Calculated properties

1. anatase TiO2, -1.5% biaxial strain in the (100) plane: HSE06 hybrid DFT computed minimum direct energy gap 4.001 eV; vs lab value: unstrained TiO2 (anatase, I41/amd): smallest direct gap 3.98 eV (experiment quoted from earlier work)
2. In5AlN6 (R3, rhombohedral), -3.6% biaxial strain in the (0001) plane: WC computed minimum direct energy gap 0.172 eV
3. portlandite (CaH2O2): HSE06 hybrid DFT computed minimum direct energy gap 6.011 eV
4. PbMgSeTe (P3m1, trigonal), at 3 GPa: DFT-LDA computed minimum direct energy gap 0.980 eV
5. CdI2, 2D sheet: HSE06 hybrid DFT computed minimum direct energy gap 3.734 eV
6. SnPtSe4 (P2/m, monoclinic): r2SCAN+D3(BJ) computed minimum direct energy gap 0.883 eV
7. ordered GeS0.5Se0.5, 2D sheet, +4.8% biaxial strain in its plane: revPBE (remark: doubtful: it relaxed to a cell whose proportions differ from the given one's by over 8%) computed minimum direct energy gap 2.068 eV
8. BiTaO4 (Cmmm): GGA-PBE computed minimum direct energy gap 1.954 eV; vs lab value: BiTaO4 (P-1): band gap 2.77 eV (powder, UV-visible diffuse reflectance)
9. LiC (Immm, orthorhombic), +2% biaxial strain in the (001) plane: GLLB-SC computed minimum direct energy gap 6.203 eV
10. Tl3AsSe3 (R3m), +2% biaxial strain in the (10-10) plane: r2SCAN meta-GGA computed minimum direct energy gap 1.132 eV; vs lab value: unstrained Tl3AsSe3 (R3m): band gap 1.3 eV
11. ordered Ga0.25Al0.75N (P3m1, trigonal), -0.8% uniaxial strain along [0001]: WC computed minimum direct energy gap 3.312 eV; vs lab value: Ga0.25Al0.75N (alloy, P63mc): band gap 5.2 eV (film, doped, 295 K, photoluminescence)
12. forsterite (Mg2SiO4) (Pnma, orthorhombic), at 5 GPa: HSE06@PBE computed minimum direct energy gap 6.976 eV; vs lab value: Mg2SiO4 (Pnma) at ambient pressure: optical gap 8.4 eV (optical absorption and reflectivity)
13. hexagonal ZnTe (P6_3mc, hexagonal): HSE06@PBE computed minimum direct energy gap 1.938 eV; vs lab value: ZnTe (P63mc): band gap 2.3 eV (nanostructure, micro-photoluminescence of single nanowires at room temperature)
14. BaSnO2 (P4mm, tetragonal): GGA-PBEsol computed minimum direct energy gap 1.271 eV
15. BN, 2D sheet, -0.75% biaxial strain in its plane: DFT-LDA computed minimum direct energy gap 4.571 eV
16. Ba2SnTiO6 (Fm-3m, cubic): HSE06 hybrid DFT computed minimum direct energy gap 4.254 eV